Calculated properties

Crystal, Space group, System, Method, Volume per atom [Å3/atom], observed
Ag2CO3, P21/m, -, r2SCAN meta-GGA, 12.5, volume 12.57 Å³/atom (diffraction)
LiAu2Sn, P63/mmc, -, r2SCAN meta-GGA, 19.0, -
Ba2ZrTiO6, P4/mmm, -, r2SCANh, 13.7, -
RbSiF5, Pna21, -, PBE0, 15.3, -
Ca2MgSi2O7, P-1, -, HSE06 hybrid DFT, 12.0, "Ca2MgSi2O7 (P-421m): volume 12.82 Å³/atom (348 K, diffraction)"
ScRe3OsSi2, Amm2, -, DFT (PBEsol), 15.2, -
Pr2Co13B4, P-6m2, -, DFT (PBE), 11.5, -
Mg3N2, Pn-3m, -, HSE06 hybrid DFT, 12.5, -
Cs2MgHgF6, Fm-3m, -, HSE06 hybrid DFT, 16.9, -
COSCl2, P21/c, -, r2SCAN+D4, 21.5, "volume 22.16 Å³/atom (130 K, diffraction)"
FeHPO4·H2O, P21, -, r2SCAN+U, 10.6, -
CuSbSeBr2, Pnma, -, HSE06+D3, 23.9, -
LiLu2NbO6, Pmn21, -, r2SCAN meta-GGA, 12.8, -
β-SnSe, -, -, r2SCAN+rVV10, 26.4, SnSe (Fm-3m): volume 27.27 Å³/atom (diffraction)
RbNaS, P4/nmm, -, DFT (PBE), 28.6, volume 27.78 Å³/atom (diffraction)
BaInAlSe4, Ama2, -, r2SCAN+rVV10, 29.9, -
PrSiB3, Pmmm, treated as non-magnetic, DFT (PBE), 13.3, -
BaSi3P2S4, C2/c, -, r2SCAN+rVV10, 22.7, -
Be2CoO3, Cc, -, r2SCAN meta-GGA, 8.2, -
KScTi2O6, Pc, -, r2SCAN+U, 11.4, -
CrMnAs2, P21/m, -, DFT (PBE), 15.0, -
Cs2CrTiCl6, C2/m, -, r2SCAN+U+rVV10, 27.5, -
ordered VSb0.5P0.5, Cmcm, -, r2SCAN meta-GGA, 17.1, -
TaS4, P2/m, -, r2SCAN+rVV10, 22.4, -
Sr4BiBr5, Immm, -, r2SCAN+rVV10, 36.1, -
MgNi2H6, Fd-3m, -, r2SCAN meta-GGA, 7.0, -
HgIBr, Pc, -, r2SCAN+D4, 36.8, -
Li4CoRuO6, C2, -, r2SCAN+U, 8.5, -
fluorite-type RhH2, -, -, r2SCAN meta-GGA, 6.8, -
Co8H, P-3m1, -, r2SCAN meta-GGA, 9.8, -
MnSbO4, Cmmm, -, r2SCAN+rVV10, 11.2, -
SbAsTe2I2, Cm, -, r2SCAN+rVV10, 35.1, -